With DFT-PBEsol, we obtain for H_O in wakefieldite (YVO4) (1-in-24 replacement) a computed maximum gap around the Fermi energy of 2.946 eV and a computed energy gap between occupied and unoccupied states of 0.000 eV. As measured, undoped YVO4 (zircon, I41/amd) has a band gap of 3.8 eV (single crystal, optical absorption and reflectance).
With DFT-r2SCAN, we obtain for Cd4AsSe2I (#121) a computed maximum gap around the Fermi energy of 0.851 eV and a computed energy gap between occupied and unoccupied states of 0.851 eV.
Calculations on a neutral O vacancy (next to 1 U) in a sheet of UB2O6 (27-atom cell) with HISS (remark: doubtful) yield a computed maximum gap around the Fermi energy of 2.555 eV and a M_tot per cell of 2 μ_B.
With r2SCANh, we obtain for triclinic La2W2O9 a computed maximum gap around the Fermi energy of 4.406 eV and a computed energy gap between occupied and unoccupied states of 4.406 eV.
With DFT-HSE06, we obtain for Na_Mg in MgVO2 (#141) (1-in-8 replacement) (remark: doubtful: the k-mesh, or the interpolation on it, may be too coarse) a computed maximum gap around the Fermi energy of 0.503 eV and a computed energy gap between occupied and unoccupied states of 0.222 eV.
With TM, we obtain for an ultrathin sheet of HfSn2S3Se3 a computed maximum gap around the Fermi energy of 0.679 eV and a computed energy gap between occupied and unoccupied states of 0.679 eV.
With r2SCAN+D4, we obtain for Cd3HgS3Se (#8) a computed maximum gap around the Fermi energy of 0.886 eV and a computed energy gap between occupied and unoccupied states of 0.886 eV.
With DFT-PBEsol, we obtain for Te substituting for W in hexagonal WO3 (P6/mmm) (1 in 6) a computed maximum gap around the Fermi energy of 0.665 eV and a computed energy gap between occupied and unoccupied states of 0.665 eV. Experiment gives WO3 (P6/mmm) a band gap of 2.81 eV (nanostructure, UV-vis diffuse reflectance).
With DFT-HSE06, we obtain for Ni_Mo (site 2 of 2) in β-MgMoO4 (#12) (1-in-4 replacement) a computed maximum gap around the Fermi energy of 2.550 eV, a computed energy gap between occupied and unoccupied states of 2.550 eV, a M_tot per cell of 4 μ_B and a largest atomic spin magnetic moment of 0.988 μ_B. In the lab, MgMoO4 (C2/m) shows an optical gap of 4.97 eV (the energy at which the edge's Urbach tails converge, from 100 to 500 K, by optical absorption, on a single crystal).
Calculations on a neutral Cu interstitial in TaVO5 (Pmc21) (28-atom cell) with DFT-HSE06 yield a computed maximum gap around the Fermi energy of 0.946 eV, a computed energy gap between occupied and unoccupied states of 0.748 eV, a M_tot per cell of 1 μ_B and a largest atomic spin magnetic moment of 0.928 μ_B.
With r2SCANh, we obtain for La2Ti2SiO9 (#12) a computed maximum gap around the Fermi energy of 3.959 eV and a computed energy gap between occupied and unoccupied states of 3.959 eV.
With DD-r2SCANH, we obtain for Ta_Zr in ZrBr2I2 (#2) (1-in-6 replacement) (remark: doubtful) a computed maximum gap around the Fermi energy of 2.477 eV.